Formula, Symmetry, Case, Functional, Remark, Result, experiment
1T-NbS2, P-3m1, at 0.5 GPa, rVV10, -, DOS within ~0.2 eV of EF 0.644 states/eV per atom; Fermi-surface average of vF 4.182 10⁵ m/s, -
Si4AsN3O2, P1, "42% unlike-species pairs, P1 ordering", DFT (r2SCAN), -, formation energy -1.40 eV atom⁻¹, -
HfFeRhIn, F-43m, -, DFT (r2SCAN), -, lattice parameter a 6.314 Å; calculated density 11.93 g/cm3; mean NN distance 2.734 Å, -
Co4PtNi, Pmm2, -, DFT (PBEsol), -, DOS within ~0.2 eV of EF 1.055 states/eV per atom; spin polarization around the Fermi energy -66.16 %; largest local magnetic moment (spin contribution) 1.765 Bohr magnetons, -
TaAg5, C2/m, -, DFT (PBEsol), -, θD from elastic constants 257.1 K, -
Zr2PbP, P63/mmc, -, DFT (PBEsol), "doubtful: the average over energy may be far from the value at the Fermi level itself, and can even change the other way", DOS within ~0.2 eV of EF 0.686 states/eV per atom, -
MnS2, Fmm2, -, TPSS, -, DOS within ~0.2 eV of EF 0.542 states/eV per atom; Fermi-surface average of vF 2.810 10⁵ m/s; spin polarization around the Fermi energy 21.17 %; largest local magnetic moment (spin contribution) 3.095 Bohr magnetons, "MnS2 (pyrite, Pa-3): ordered moment 5 μB (for Mn)"
Ag5Li3, P4/mmm, at 12 gigapascals, DFT (r2SCAN), doubtful, lattice parameter a 2.873 Å; c-axis length 14.05 Å, -
TiPt2S2Se4, P-3m1, "under biaxial strain of +2% in the (0001) plane, other dimensions fixed", DFT-LDA, -, DOS within ~0.2 eV of EF 0.308 states/eV per atom, -
C13H10P4O5, C2, -, rVV10, -, formation energy -0.34 eV atom⁻¹, -
3R-TaSe2, -, -, rev-vdW-DF2, -, volume 22.2 Å3/atom, TaSe2 (P63/mmc): volume 21.67 Å³/atom (diffraction)
Sr2PdLiAs2, P-6m2, under uniaxial strain of +1% in the [010] direction, PET-MAD-S 1.6 (machine-learned potential), -, E(ε) − E(0) 0.491 meV per atom; uniaxial stress σ (positive in tension) 0.718 GPa, -
CrB-type MoB, -, under uniaxial strain of +1.6% in the [010] direction, DFT (PBEsol), -, E(ε) − E(0) 3.151 meV per atom; uniaxial stress σ (positive in tension) 6.263 GPa, -
BiMnF6, R-3, -, DFT-LDA, -, DOS within ~0.2 eV of EF 0.421 states/eV per atom; spin polarization around the Fermi energy 100 %; largest local magnetic moment (spin contribution) 3.600 Bohr magnetons, -
Pb5HgS4Se2, P-6m2, -, SevenNet-0 (machine-learned potential), -, formation energy -0.39 eV atom⁻¹, -
MgBeMn2Te4, Cm, +1.5% uniaxial strain along [010], PBEsol+DMFT, -, largest screened d-shell local moment in the paramagnetic phase 4.754 Bohr magnetons; max. d-shell μ_inst 4.780 Bohr magnetons, -
MoPd2Cu, Fmmm, -, DFT (r2SCAN), -, DOS within ~0.4 eV of EF 0.850 states/eV per atom, -
SrMgZn2In2, P-3m1, -, WC, -, DOS within ~0.2 eV of EF 0.398 states/eV per atom, -
MoCoNi2Si5, Imm2, -, HLE17, -, DOS within ~0.2 eV of EF 0.528 states/eV per atom, -
Ni2S2ClI, Pmm2, -, vdW-DF-C09, -, volume 20.0 Å3/atom, -
MgHg3S4, R3m, -, MACE-MPA-0+D3(BJ) (machine-learned potential), -, formation energy -0.52 eV atom⁻¹, -
MgZnS2, P-4m2, "under biaxial strain of +1.5% in the (001) plane, other dimensions fixed", vdW-DF3-opt2, -, E(ε) − E(0) 3.957 meV per atom; mean in-plane normal stress in the tension-positive convention 1.974 GPa, -
MgCdZn4Se6, P3m1, under uniaxial strain of -0.75% in the [1-100] direction, hybrid DFT (HSE06), -, lattice parameter a 4.083 Å; c-axis length 20.25 Å; calculated density 4.926 g/cm3; mean NN distance 2.486 Å; minimum first-shell coordination distance d_min of Mg 2.533 Å; maximum first-shell Mg–neighbour separation r_max 2.576 Å, -
NbSeBr2, C2, -, MACE-MPA-0+D3(BJ) (machine-learned potential), doubtful: it relaxed to a cell whose proportions differ from the given one's by over 8%, Hill-averaged shear modulus GH 25.54 GPa; Hill-averaged Young's modulus 61.19 GPa; ν (Hill average) 0.198, -